Calculated properties

Within SevenNet-0 (machine-learned potential), KLiNb2O6 (R32) is found to have a cell volume per atom of 12.6 A^3/atom.

Within DFT (PBEsol), NbVO4 (#65) (under biaxial strain of +2.25% in the (001) plane, other dimensions fixed) (remark: not the ground state; doubtful) is found to have a DOS within ~0.4 eV of EF of 0.688 states/eV per atom.

Sr2Rh3Ni6 (#167) was studied in DFT (PBE), where its maximum site-projected spin moment equals 0.420 Bohr magnetons.

Within DFT (PBEsol), WC (#186) is found to have a DOS within ~0.4 eV of EF of 0.505 states/eV per atom.

ZrMoN2 (P-3m1) (+3% biaxial strain in the (11-20) plane, other dimensions held) was studied in DFT (PBEsol), where its DOS within ~0.2 eV of EF equals 0.324 states/eV per atom, its E_strained − E_unstrained equals 44.15 meV/atom and its average of the two in-plane principal stresses (tension taken as positive) equals 20.35 GPa.

In3As2Sb (#156) was studied in r2SCAN meta-GGA, where its formation enthalpy equals -0.33 eV atom⁻¹.

Within HSE06@PBE, B1 LiCl is found to have a theoretical bandgap energy of 7.76 eV. As measured, LiCl (Fm-3m) has a band gap of 9.4 eV.

Within DFT-LDA, NbSiO4 (Cmmm) is found to have a cell volume per atom of 9.5 A^3/atom.

Within PET-OMAD-S (machine-learned potential), HfTiGe2 (#51) is found to have a minimum optical phonon frequency ω_min at the Γ point (imaginary modes negative) of 45.20 1/cm.

cubic perovskite CaZrO3 was studied in DFT (PBEsol), where its conduction-band effective mass equals 0.50 m_0.

defect chalcopyrite HgGa2Se4 ([001] axis strained uniaxially by +1.5%) was studied in HSE06@PBE, where its theoretical bandgap energy equals 1.79 eV. Measurements on unstrained HgGa2Se4 (defect chalcopyrite, I-4) find a band gap of 1.95 eV (298 K).

Within SevenNet-l3i5 (machine-learned potential), Hf2CN (#166) is found to have a cell volume per atom of 12.1 A^3/atom.

Within DFT-LDA, Sn2Ge2Se3Te (#6) is found to have a theoretical min. direct gap of 0.597 eV.

t-Te was studied in DFT (PBE), where its minimum optical phonon frequency ω_min at the Γ point (imaginary modes negative) equals 82.01 1/cm.

ScAlO3 (#161) was studied in HSE06 hybrid DFT, where its theoretical min. direct gap equals 6.819 eV.

Within DFT (PBEsol), LiSb3Se8 (#14) (pressure: 3 GPa) is found to have a DOS within ~0.4 eV of EF of 0.312 states/eV per atom.